When TaSiC2 (R3m, rhombohedral) is calculated with DFT-PBE, the mean atomic volume is 12.4 Å³ per atom.
When θ-alumina (C2/m, monoclinic) is calculated with rigid-ion Morse (force field), the mean atomic volume is 8.9 Å³ per atom. In the lab, Al2O3 (C2/m) shows a volume of 9.37 Å³/atom (diffraction).
We ran MACE-MPA-0 (machine-learned potential) on FePt3 (P4/mmm, tetragonal) and found that its mean atomic volume is 15.0 Å³ per atom. As measured, FePt3 (Pm-3m) has a volume of 14.42 Å³/atom (diffraction).
We ran PW91 on Hf3Zr2C2N3 (R3m, rhombohedral) (-1.6% biaxial strain in the (0001) plane) and found that its mean atomic volume is 12.1 Å³ per atom.
We ran DFT (LDA) on Ti2SiGe (Pmmm, orthorhombic) (-0.5% biaxial strain in the (001) plane) and found that its mean atomic volume is 14.5 Å³ per atom.
When HfTi2N3 (P-3m1) is calculated with DFT-PBEsol, the mean atomic volume is 10.0 Å³ per atom.
We ran rev-vdW-DF2 on Sn5Cd3O8 (P4mm, tetragonal) and found that its mean atomic volume is 18.4 Å³ per atom.
When hafnium titanate (HfTiO4) (P2/c, monoclinic) is calculated with DFT (r2SCAN), the mean atomic volume is 10.4 Å³ per atom.
We ran DFT-PBE on Ti6BSi2 (P-62m, hexagonal) (+2% biaxial strain in the (0001) plane) and found that its mean atomic volume is 15.1 Å³ per atom. In experiments on unstrained Ti6BSi2 (P-62m), the volume is 14.86 Å³/atom (diffraction).
We ran DFT-PBEsol on Cu2TeSe (P3m1, trigonal) and found that its mean atomic volume is 20.9 Å³ per atom.
When BaHfN2 (R3m) (-1.2% biaxial strain in the (0001) plane) is calculated with DFT (LDA), the mean atomic volume is 18.4 Å³ per atom.
We ran DFT-PBE on monoclinic gallium oxide (+3% uniaxial strain along [010]) and found that its mean atomic volume is 11.1 Å³ per atom. Measurements on unstrained Ga2O3 (C2/m) find a volume of 10.44 Å³/atom (273 K, diffraction).
When ScAlB2N4 (Pm, monoclinic) is calculated with MACE-MPA-0 (machine-learned potential), the mean atomic volume is 8.7 Å³ per atom.
When Zr2AlN MAX phase (+2.4% biaxial strain in the (0001) plane) is calculated with DFT-PBEsol, the mean atomic volume is 16.6 Å³ per atom.
When CdMnO2 (R-3m, rhombohedral) (+2.25% biaxial strain in the (0001) plane) is calculated with MACE-MPA-0 (machine-learned potential) (remark: not the ground state), the mean atomic volume is 12.9 Å³ per atom.
When GeSiN2O (Cm) (+1.5% biaxial strain in the (001) plane) is calculated with PET-OMat-S (machine-learned potential), the mean atomic volume is 13.4 Å³ per atom.